DFT results

NiRuF6 in R-3
functional: r2SCAN+rVV10
magnetic moment: 0.0 μ_B/atom

HgSb in Pbca
functional: r²SCAN
formation energy per atom: 0.0 eV atom⁻¹

NaAgO2 in P21/c
functional: HSE06
calculated minimum direct band gap: 2.30 eV

B2O3 in Pbcn
functional: DD-r2SCANH
calculated bandgap energy: 12.7 eV
measured: B2O3 (amorphous): optical gap = 7.2 eV (UV absorption edge)

K2NiFeO4 in I-4
functional: r2SCAN+U
formation energy per atom: -1.5 eV atom⁻¹

NdCu4Te4 in R-3m
functional: r2SCAN+rVV10
remark: 4f moments left out
magnetic moment: 0.0 μ_B/atom

Cs4Pb2Sn3 in P21
functional: HSE06
calculated bandgap energy: 1.1 eV

thenardite-type Ag2SO4
functional: PBE
V/N: 15 Å³ per atom
measured: volume = 13.40 Å³/atom (diffraction)

AgCdAs in F-43m
functional: r²SCAN
V/N: 22 Å³ per atom

Fe3RuSi4 in Im-3m
functional: r²SCAN
mass per unit volume: 7.31 g cm⁻³
energy relative to competing phases: 73 meV atom⁻¹
energy of cohesion: 5.17 eV atom⁻¹
DOS at E_F: 0.08 per eV per atom

Cs2HgNiCl6 in I4/mmm
functional: r²SCAN
formation energy per atom: -1.5 eV atom⁻¹

RbTl2TaS4 in Ama2
functional: r²SCAN
V/N: 30 Å³ per atom

Rb2TeSe2 in Cmc21
functional: r2SCAN+rVV10
mass per unit volume: 4.40 g cm⁻³
energy relative to competing phases: -57 meV atom⁻¹
energy of cohesion: 2.91 eV atom⁻¹

UO2(OH)2·2H2O in P21/c
functional: r2SCAN+rVV10
V/N: 11 Å³ per atom

Li3SF in P63/mmc
functional: r²SCAN
magnetic moment: 0.0 μ_B/atom

Pu2RuHg in P4/mmm
functional: PBE
largest atomic magnetic moment: 5.44 μ_B
saturation magnetic polarisation J_s: 0.57 T
abs(P(E_F)): 44 %
energy of the lowest non-ferromagnetic order relative to the ferromagnetic state: -15 meV per magnetic atom